## BeO [P42/mnm]
DFT-PBEsol results
bulk modulus B0: 206 GPa
experiment: BeO (wurtzite, P63mc): bulk modulus = 224 GPa

## rocksalt MgS
PET-OMAD-S (machine-learned potential) results
volume per atom: 17.4 Å³/atom
experiment: volume = 17.61 Å³/atom (diffraction)

## zincblende BAs, at 2.5 GPa
MACE-MPA-0 (machine-learned potential) results
volume per atom: 13.7 Å³/atom
experiment: BAs (F-43m) at ambient pressure: volume = 13.63 Å³/atom (diffraction)

## MgCd2Te3 [I-4m2]
DFT (LDA) results
volume per atom: 33.1 Å³/atom